Calculated properties

| Formula | Space group | Case | Theory | Volume per atom [Å^3/atom] | experiment |
|---|---|---|---|---|---|
| USi2 | I41/amd | - | PET-OMat-S (machine-learned potential) | 17.9 | volume 18.14 Å³/atom (diffraction) |
| Hg2ZnCdS4 | Cm | 1 + 1 superlattice | PET-MAD-S 1.6 (machine-learned potential) | 24.1 | - |
| NbN | P-62m | - | GGA-PBEsol | 11.2 | NbN (Fm-3m): volume 10.57 Å³/atom (diffraction) |
| BaSrCd2Sb4 | #99 | (1+1) SL | r²SCAN | 31.2 | - |